First-principles data

Formula & Symmetry & Case & observed & Theory & Remark & Atomic volume [Å³/atom] \\
\hline
Ni$_3$Mn$_3$SbP$_2$ & No. 174 & - & - & SevenNet-l3i5 (machine-learned potential) & - & 13 \\
ZrTiSe4 & P-4m2 & at 0.5 GPa & ZrTiSe4 (P2/m) at ambient pressure: volume = 23.13 Å³/atom (diffraction) & PET-OMAD-S (machine-learned potential) & - & 22 \\
MoPbO$_3$ & No. 221 & at 20 GPa & - & LDA & - & 11 \\
Mo3Sb7 & Im-3m & +1% uniaxial strain along [111] & - & PET-OMAD-S (machine-learned potential) & - & 22 \\
wurtzite CdSe & P63mc & at 4 GPa & CdSe (P63mc) at ambient pressure: volume = 28.05 Å³/atom (diffraction) & bond-order (force field) & - & 26 \\
CsNbO3 & Pm-3m & - & CsNbO3 (P21/c): volume = 18.67 Å³/atom (diffraction) & vdW-DF-cx & - & 14 \\
NbVCN & No. 160 & - & - & r²SCAN & - & 10 \\
Mn3IrAl3Sn & P-6m2 & -0.8% biaxial strain in the (0001) plane & - & PBE & - & 14 \\
ZrSi$_5$N$_8$ & No. 6 & -0.8% biaxial strain in the (100) plane & - & PBE & - & 12 \\
Al$_2$TaTi & No. 47 & at 3 GPa & - & r2SCAN+rVV10 & - & 16 \\
trigonal elemental selenium & - & - & volume = 26.10 Å³/atom (diffraction) & MS2 & - & 29 \\
CuAl & No. 11 & +1% biaxial strain in the (010) plane & unstrained CuAl (C2/m): volume = 14.03 Å³/atom (diffraction) & PET-MAD-S 1.6 (machine-learned potential) & - & 14 \\
AlN & F-43m & +0.8% biaxial strain in the (001) plane & unstrained AlN (P63mc): volume = 10.43 Å³/atom (diffraction) & r²SCAN & - & 11 \\
Ti$_3$VO$_8$ & No. 21 & - & - & PBE & - & 11 \\
Ta$_2$SrBaO$_6$ & No. 123 & - & - & SevenNet-l3i5 (machine-learned potential) & - & 14 \\
NaOH (caustic soda) & No. 129 & - & NaOH (P21/m): volume = 10.98 Å³/atom (diffraction) & PBE+D4 & - & 11 \\
C49 hafnium digermanide & - & +0.5% biaxial strain in the (001) plane & unstrained HfGe2 (Cmcm): volume = 18.03 Å³/atom (diffraction) & PBEsol & - & 18 \\
2H-indium monoarsenide & - & - & InAs (F-43m): volume = 27.79 Å³/atom (diffraction) & PBE & - & 30 \\
TiCr2Ta3C6 & P3 & - & - & PBE & - & 11 \\
Hf$_2$BiLiO$_6$ & No. 146 & - & - & PBEsol & - & 13 \\
NbZr$_2$TiSi$_4$ & No. 25 & - & - & PBE & - & 17 \\
Na$_8$SeS$_3$ & No. 221 & - & - & PET-OMat-S (machine-learned potential) & - & 24 \\
AlBAs$_2$ & No. 160 & - & - & PBEsol & - & 18 \\
NaLaZr2O6 & Imm2 & - & - & PBEsol & - & 13 \\
AlAuAsI & No. 160 & +0.8% biaxial strain in the (0001) plane & - & PBE & - & 29 \\
In & P6/mmm & - & In (I4/mmm): volume = 26.14 Å³/atom (diffraction) & PBE & doubtful & 28 \\
RuBiO$_3$ & No. 161 & - & - & MACE-MPA-0 (machine-learned potential) & - & 13 \\
Zr$_2$W$_3$Si$_4$ & No. 12 & - & - & MACE-MPA-0 (machine-learned potential) & - & 16 \\
α-HgI2 & P42/nmc & +1.2% biaxial strain in the (001) plane & unstrained HgI2 (P42/nmc): volume = 39.46 Å³/atom (diffraction) & vdW-DF-cx & doubtful: it relaxed to a cell whose proportions differ from the given one's by over 8% & 37 \\
GaAl$_5$Sb$_6$ & No. 157 & - & - & PBE & - & 30 \\
chalcopyrite zinc tin diarsenide & - & - & volume = 25.04 Å³/atom (diffraction) & PET-OMat-S (machine-learned potential) & - & 26 \\
Co$_3$Fe & No. 25 & -2% biaxial strain in the (010) plane & - & EAM (force field) & - & 11 \\